- trigonal Nb$_3$TiB$_2$Sn$_2$ [P3m1], with the lattice vectors of Nb$_3$TiC$_2$Sn$_2$: HISS density of states N(E) averaged over approximately E$_F$ ± 0.2 eV 0.358 states/eV per atom
- monoclinic ordered Sn$_{0.5}$Ge$_{0.5}$ [C2/m]: r2SCAN meta-GGA density of states N(E) averaged over approximately E$_F$ ± 0.2 eV 0.014 states/eV per atom
- Yb2AgAuIn4 [Amm2]: r2SCAN meta-GGA (remark: doubtful: the average over energy may be far from the value at the Fermi level itself, and can even change the other way) density of states N(E) averaged over approximately E$_F$ ± 0.2 eV 2.092 states/eV per atom
- trigonal Pd$_2$Zn$_3$ [P$\bar{3}$m1], biaxial ε$_∥$ = +3%, (0001) plane: HSE06 hybrid DFT density of states N(E) averaged over approximately E$_F$ ± 0.2 eV 0.267 states/eV per atom
- Mo2S3 [P21/m], +1% uniaxial strain along [010]: DFT (PBEsol) density of states N(E) averaged over approximately E$_F$ ± 0.2 eV 0.432 states/eV per atom, strain energy 1.025 meV/atom, applied uniaxial stress (σ > 0 for tension) 2.165 GPa
- orthorhombic Si$_4$CSn$_3$ [Pmm2]: r2SCAN meta-GGA density of states N(E) averaged over approximately E$_F$ ± 0.2 eV 0.121 states/eV per atom
- TaPdTe4 [Cm]: HSE06 hybrid DFT density of states N(E) averaged over approximately E$_F$ ± 0.2 eV 0.431 states/eV per atom
- cubic In$_6$Al$_2$O [Fm$\bar{3}$m]: DFT (PBEsol) density of states N(E) averaged over approximately E$_F$ ± 0.2 eV 0.470 states/eV per atom
- orthorhombic TiV$_2$Co [Immm]: DFT (PBEsol) density of states N(E) averaged over approximately E$_F$ ± 0.2 eV 0.975 states/eV per atom, avg. Fermi velocity v$_F$ 2.680 10⁵ m/s, arithmetic mean of the Voigt and Reuss shear moduli 69.43 GPa, polycrystalline Young's modulus (Hill) 186.3 GPa, Voigt-Reuss-Hill Poisson ratio ν$_{VRH}$ 0.342, longitudinal wave velocity of the polycrystalline aggregate 6.531 km s⁻¹
- tetragonal Mg$_3$Pt$_4$Ga [P4/mmm]: optB88-vdW+SOC density of states N(E) averaged over approximately E$_F$ ± 0.2 eV 0.268 states/eV per atom
- RuNiGe2Si2 [R-3m]: r²SCAN+rVV10 density of states N(E) averaged over approximately E$_F$ ± 0.2 eV 0.366 states/eV per atom
- monoclinic SnReTe$_4$ [P2/m]: optB88-vdW density of states N(E) averaged over approximately E$_F$ ± 0.2 eV 0.653 states/eV per atom
- Ti3Fe2Pd [P4/mmm]: OFR2 density of states N(E) averaged over approximately E$_F$ ± 0.2 eV 0.614 states/eV per atom
- trigonal In$_4$NAsSb$_2$ [P3m1]: SCAN density of states N(E) averaged over approximately E$_F$ ± 0.2 eV 0.197 states/eV per atom
- tetragonal ordered RhIn$_{0.2}$Al$_{0.8}$ [P4/mmm]: DFT (PBEsol) density of states N(E) averaged over approximately E$_F$ ± 0.2 eV 0.274 states/eV per atom
- cubic MgLa$_3$Ru [Pm$\bar{3}$m]: MS1 density of states N(E) averaged over approximately E$_F$ ± 0.2 eV 0.912 states/eV per atom
- trigonal Ti$_2$SnSSe$_5$ [P3m1]: DFT-LDA density of states N(E) averaged over approximately E$_F$ ± 0.2 eV 0.242 states/eV per atom
- trigonal TiNiAl$_3$ [P3m1]: r2SCAN meta-GGA density of states N(E) averaged over approximately E$_F$ ± 0.2 eV 0.655 states/eV per atom
- 2H-NbS2 [P63/mmc], started as trigonal prismatic (2H): r2SCAN meta-GGA density of states N(E) averaged over approximately E$_F$ ± 0.2 eV 0.892 states/eV per atom
- tetragonal ordered W$_{0.6}$Mo$_{0.4}$Ru [P4/mmm], with the lattice vectors of Nb$_3$Mo$_2$Ru$_5$: r2SCAN meta-GGA density of states N(E) averaged over approximately E$_F$ ± 0.2 eV 1.030 states/eV per atom
- Heusler TiCo$_2$Al, +1% uniaxial strain parallel to [001]: DFT (PBEsol) density of states N(E) averaged over approximately E$_F$ ± 0.2 eV 0.541 states/eV per atom, avg. Fermi velocity v$_F$ 2.735 10⁵ m/s, spin polarization around the Fermi energy 48.58 %, highest spin magnetic moment among all atomic sites 0.569 μ_B, strain energy 0.601 meV/atom, applied uniaxial stress (σ > 0 for tension) 1.808 GPa; vs expt.: unstrained TiCo2Al (Fm-3m): ordered moment 0.35 μB (for Co)
- Eu2AgAuAs2 [P-6m2]: N12 density of states N(E) averaged over approximately E$_F$ ± 0.2 eV 0.429 states/eV per atom, spin polarization around the Fermi energy 93.34 %, highest spin magnetic moment among all atomic sites 6.665 μ_B
- tetragonal Fe$_3$Co$_2$ [I4/mmm]: MN15-L density of states N(E) averaged over approximately E$_F$ ± 0.2 eV 0.423 states/eV per atom, spin polarization around the Fermi energy -44.67 %, highest spin magnetic moment among all atomic sites 2.863 μ_B
- tetragonal Hf$_2$Cu$_2$PbSiAs$_2$ [P$\bar{4}$m2], with the lattice vectors of Hf$_2$Cu$_2$GeSiAs$_2$: r2SCAN meta-GGA density of states N(E) averaged over approximately E$_F$ ± 0.2 eV 0.135 states/eV per atom, arithmetic mean of the Voigt and Reuss shear moduli 84.86 GPa, polycrystalline Young's modulus (Hill) 217.8 GPa, c$_{11}$ 300.4 GPa, c$_{12}$ 138.8 GPa, c$_{13}$ 109.9 GPa
- rhombohedral Ti$_2$ZnN [R$\bar{3}$m]: DFT (PBEsol) density of states N(E) averaged over approximately E$_F$ ± 0.2 eV 0.693 states/eV per atom, avg. Fermi velocity v$_F$ 2.835 10⁵ m/s
- W6PtRh [P4/mmm]: DFT (PBEsol) density of states N(E) averaged over approximately E$_F$ ± 0.2 eV 0.880 states/eV per atom
- tetragonal TaIr [P4/nmm]: SCAN+rVV10 density of states N(E) averaged over approximately E$_F$ ± 0.2 eV 0.792 states/eV per atom, avg. Fermi velocity v$_F$ 4.748 10⁵ m/s
- rhombohedral TiNb$_2$Pt$_4$Al [R$\bar{3}$m]: r2SCAN meta-GGA density of states N(E) averaged over approximately E$_F$ ± 0.2 eV 0.733 states/eV per atom
- tetragonal CsLaGe$_2$O$_6$ [P4/mmm]: DFT (PBEsol) density of states N(E) averaged over approximately E$_F$ ± 0.2 eV 0.117 states/eV per atom
- tetragonal Ti$_2$MnIn [P4/mmm]: DFT-LDA density of states N(E) averaged over approximately E$_F$ ± 0.2 eV 0.487 states/eV per atom, avg. Fermi velocity v$_F$ 2.615 10⁵ m/s
- tetragonal In$_3$GaAs$_3$P [P4/mmm]: r2SCAN meta-GGA density of states N(E) averaged over approximately E$_F$ ± 0.2 eV 0.501 states/eV per atom
- rhombohedral Zr$_6$CSn [R$\bar{3}$]: DFT-LDA density of states N(E) averaged over approximately E$_F$ ± 0.2 eV 0.943 states/eV per atom